Simulation summary

- YMgSiO4F [C2/c]: HSE06 computed energy band gap 7.21 eV
- Ba3Ga3Ge2NbO14 [P321]: r2SCAN cell volume per atom 14.7 Å³/atom
- Zr3Sb [I-4], O_i defect: r2SCAN O–host binding energy for a single guest atom 5.01 eV, volume occupied by a single inserted O atom 8.3 Å³, change in total magnetic moment of the cell on adding one O atom 0.00 μB
- Ba2ZrTiS6 [P21/c]: r2SCAN+rVV10 E_f -2.05 eV/atom
- Cu2CdSiTe4 [Pmn21]: r2SCAN magnetic moment 0.00 μB per atom
- diiron boride [Fddd]: r2SCAN E_f -0.24 eV/atom; vs lab value: Fe2B (I4/mcm): formation enthalpy -66.89 kJ/mol (powder, 298 K)
- HfTiCN [R3m]: r2SCAN mass per unit volume 9.55 g/cm^3, energy relative to competing phases 53 meV/atom, cohesive energy of the solid 7.35 eV/atom, DOS at EF 0.30 per eV per atom
- gamma-silicon nitride: HSE06 computed Eg^dir 4.82 eV, mass per unit volume 4.06 g/cm^3, energy relative to competing phases 138 meV/atom; vs lab value: band gap 4.8 eV (c (cubic)), density 4 g/cm³ (γ)
- silicon carbide [P63]: HSEsol computed energy band gap 3.17 eV; vs lab value: SiC (phase not stated): band gap 3.2 eV
- BaBeSi2S6 [I4/mcm]: r2SCAN+rVV10 magnetic moment 0.00 μB per atom
- CsK2TlNbO3F3 [I4mm]: r2SCAN+rVV10 E_f -2.66 eV/atom
- Zr2Fe3Ni [P63/mmc]: r2SCAN E_f -0.20 eV/atom
- Sr3Ge2As4 [C2/c]: HSE06 computed Eg^dir 1.42 eV
- (001) HfNb3Se2 surface [Cm]: r2SCAN+rVV10 surface energy γ 0.70 J m⁻²
- Sr3Bi4Sb2O18 [P321]: r2SCAN+rVV10 E_f -1.74 eV/atom
- CsHf3N4 [P-6m2]: r2SCAN bulk modulus B0 160 GPa
- CaPtMoO6 [P312]: r2SCAN+rVV10 mass per unit volume 6.18 g/cm^3, energy relative to competing phases 162 meV/atom, cohesive energy of the solid 5.42 eV/atom
- Zr2O(AsO4)2 [Cmce]: r2SCAN0 computed energy band gap 7.49 eV
- (103) Sr3Zn2Sc2As2O5 surface [I4/mmm]: r2SCAN surface energy γ 0.89 J m⁻²
- ordered OsGe0.25Si0.75 [R-3m]: r2SCAN mass per unit volume 14.69 g/cm^3, energy relative to competing phases 97 meV/atom, cohesive energy of the solid 6.49 eV/atom, DOS at EF 0.15 per eV per atom
- Sc2NbSi2 [P4/mbm]: r2SCAN magnetic moment 0.00 μB per atom
- (110) Cs8Pb7HgBr24 surface [P-1]: r2SCAN+rVV10 surface energy γ 0.23 J m⁻²
- Na2CaGeO4 [Pmn21]: HSE06 computed Eg^dir 4.99 eV
- TlInSeS [R3m]: HSE06 computed Eg^dir 1.46 eV, computed band-gap energy (incl. SOC) 0.73 eV
- (001) SrO3 surface [Aea2]: r2SCAN (remark: may be polar) surface energy γ 0.98 J m⁻²
- MgPdTeO6 [P312]: r2SCANh cell volume per atom 11.1 Å³/atom
- GeTeO4 [P21/m]: r2SCAN+D4 mass per unit volume 5.08 g/cm^3, energy relative to competing phases 81 meV/atom
- NaGaF4 [Pnma], no spin: r2SCAN E_f -2.97 eV/atom
- sodium metazirconate [C2/m]: r2SCAN mass per unit volume 4.13 g/cm^3, energy relative to competing phases -162 meV/atom, cohesive energy of the solid 5.54 eV/atom; vs lab value: Na2ZrO3 (hexagonal): density 4 g/cm³
- RbZnP [P63/mmc]: r2SCAN+rVV10 cell volume per atom 25.6 Å³/atom
- MnSi2(P2O7)3 [P21/c]: r2SCAN+U mass per unit volume 3.21 g/cm^3, energy relative to competing phases 6 meV/atom
- Y7Sc4SbN12 [P3m1]: r2SCANh mass per unit volume 5.56 g/cm^3, energy relative to competing phases 141 meV/atom